Simulation summary

AlBiTa₆ in P4/mmm by DFT-r2SCAN => surface energy weighted by Wulff facet area fractions 0.55 J/m2, relative area of the most exposed facet family in the Wulff construction 82 %, flatness of the crystal's equilibrium form 8.35, particle elongation (Gibbs–Wulff construction) 1, Wadell sphericity of the Wulff polyhedron 0.48
Ga₁₀Ge₃P₁₆Zn₃ in P4̄3n by DFT-HSE06 => calculated minimum vertical gap between the valence and conduction bands 2.24 eV, calculated band gap in the presence of spin-orbit coupling 2.12 eV
Mo3Ni20B6 in Fm-3m, (110) surface, no spin by DFT-r2SCAN => WF 4.9 eV
CuLaOSe in P4/nmm, (103) facet by DFT-r2SCAN => surface energy 0.7 J/m2
HfMgN₂ in I4₁/amd by DFT-HSE06 => calculated minimum vertical gap between the valence and conduction bands 1.76 eV, calculated band gap in the presence of spin-orbit coupling 1.70 eV
PdPtIn2 in Fm-3m, (110) surface by DFT-r2SCAN => surface energy 0.8 J/m2
Ba₂Ir₃O₁₀ in C2/m by DFT-r2SCAN => mean atomic volume 13 A^3/atom
K8W3S7 in R-3 by DFT-r2SCAN => mass per unit volume 3.97 g/cm3, energy above the convex hull of competing phases 193 meV atom⁻¹, cohesive energy per atom 3.75 eV/atom
CdMg₂S₃ in I4/mmm by a hybrid's calculation of manganese's light (HSE06 ΔSCF on r2SCAN+U's structure, scaled to measurement) => Mn²⁺ photoluminescence (PL) energy 1.86 eV
LaSbTe in P4/nmm by r2SCAN+D4 => E_form -1.5 eV/atom
Ge₅Pt₇Sb₂Ti₆ in P1 by DFT-r2SCAN => mean atomic volume 19 A^3/atom
MoSi₂TiZr₂ in P4̄m2 by DFT-r2SCAN => mass per unit volume 6.15 g/cm3, energy above the convex hull of competing phases -35 meV atom⁻¹, cohesive energy per atom 6.01 eV/atom, Fermi-level density of states 0.39 per eV per atom